DFT results

DFT (PBE) gives GaSc3C (Pm-3m) (remark: without LO-TO splitting) a highest-frequency Γ mode without LO–TO splitting of 466 cm^-1. HSE06 hybrid DFT gives a sheet of WZrTiS6 a calculated electronic band gap of 0.0 eV. DFT (PBEsol) predicts that FeCoB (Ima2) (-1.6% biaxial strain in the (001) plane) has a magnetic moment of 0.9 Bohr magnetons per atom. DFT-LDA gives α-beryllium diiodide a calculated lowest direct band-gap energy E_dir of 4.173 eV. DFT-LDA gives Sn4CuAg11 (Pmm2) (-2.4% biaxial strain in the (001) plane) (remark: doubtful: the k-mesh, or the interpolation on it, may be too coarse) an average DOS within approximately ±0.4 eV of the Fermi level of 0.270 states/eV per atom. AM05 gives hexagonal titanium diboride (+2.25% shear strain between [0001] and [1-100]) a calculated electronic band gap of 0.0 eV. As measured, unstrained TiB2 (P6/mmm) has a band gap of 0 eV (a metal, no gap). PBE0+D3(BJ)-ATM gives ZnCdGaIn3O8 (R3m) a calculated electronic band gap of 3.5 eV. r2SCAN meta-GGA gives AlBN2 (Cm) a calculated electronic band gap of 2.8 eV. DFT (PBEsol) gives AlKSiO4 (P31c) a lattice constant a of 5.158 angstrom, a cell parameter along the c axis of 8.804 angstrom, a crystallographic density Dx of 2.590 g/cm^3, a mean nearest-neighbor separation of 1.832 angstrom, a shortest bond length from Al to its first coordination sphere of 1.741 angstrom and a longest Al–neighbour distance in the first coordination sphere of 1.752 angstrom. In the lab, AlKSiO4 (P31c) shows a = 5.16, c = 8.71 Å (trigonal kalsilite, stuffed tridymite type, diffraction). In the lab, AlKSiO4 (kaliophyllite) shows a density of 2.61 g/cm³ (specific gravity). r2SCAN meta-GGA gives L12 Ir3Pa a cell volume per atom of 17 Å3/atom. As measured, it has a volume of 16.57 Å³/atom (diffraction). DFT (PBEsol) predicts that HfZrW2Cr2 (Imm2) (-0.8% uniaxial strain along [010]) has a longest W–neighbour distance in the first coordination sphere of 2.615 angstrom and an average Poisson strain of 0.273 %. DFT (PBE) gives AuNiCu4Ga4 (P4mm) (remark: doubtful: the k-mesh, or the interpolation on it, may be too coarse) an average DOS within approximately ±0.2 eV of the Fermi level of 0.356 states/eV per atom. DFT (PBE) predicts that HgCdSSe (P3m1) (remark: doubtful) has a GH of 14.17 GPa, a modulus of elasticity (Hill average) of 38.61 GPa, a single-crystal elastic constant C11 of 66.70 GPa, a single-crystal elastic constant C12 of 40.85 GPa, a single-crystal elastic constant C13 of 32.23 GPa and a single-crystal elastic constant C33 of 78.27 GPa. SevenNet-0 (machine-learned potential) predicts that Ni6MnV (Pmm2) has a cell volume per atom of 11 Å3/atom. HSE06 hybrid DFT predicts that Si2GeSn (R3m) has a calculated lowest direct band-gap energy E_dir of 0.497 eV. DFT (PBE) predicts that Ni2SeO (P4/mmm) (remark: doubtful) has a magnetic moment of 0.3 Bohr magnetons per atom. DFT (PBEsol) predicts that GaIn2N2Sb (P3m1) has an average DOS within approximately ±0.2 eV of the Fermi level of 0.210 states/eV per atom. DFT (PBEsol) predicts that Si2N2O (Cmc21) (-3% biaxial strain in the (001) plane) has a frequency of the lowest Γ-point optical mode (negative values denote imaginary frequencies) of 200.9 cm^-1, a mean high-frequency relative permittivity of 3.461 and a direction-averaged n(0) of 1.861. In the lab, unstrained Si2N2O (Cmc21) shows a refractive index of 1.74 (at 589 nm, least principal value). DFT (PBEsol) gives ScRuGa2 (Fm-3m) a cell volume per atom of 15 Å3/atom. PET-OMat-S (machine-learned potential) gives Pb4C3Ge (P-4m2) (at 4 GPa) a cell volume per atom of 21 Å3/atom. DFT-LDA predicts that Sn3SiGe4 (P-43m) (remark: doubtful) has an average DOS within approximately ±0.2 eV of the Fermi level of 0.017 states/eV per atom. DFT (PBE) predicts that Er10CoGa5 (Fmm2) has a lattice constant a of 10.46 angstrom, a lattice parameter b of 14.07 angstrom and a cell parameter along the c axis of 10.63 angstrom. SevenNet-0 (machine-learned potential) gives Co9Fe (P-6m2) a GH of 70.22 GPa, a modulus of elasticity (Hill average) of 174.1 GPa, a single-crystal elastic constant C11 of 191.8 GPa, a single-crystal elastic constant C12 of 85.00 GPa, a single-crystal elastic constant C13 of 37.14 GPa and a single-crystal elastic constant C33 of 305.1 GPa. r²SCAN+SOC gives Ti5HfN6 (P-1) an average DOS within approximately ±0.4 eV of the Fermi level of 0.390 states/eV per atom.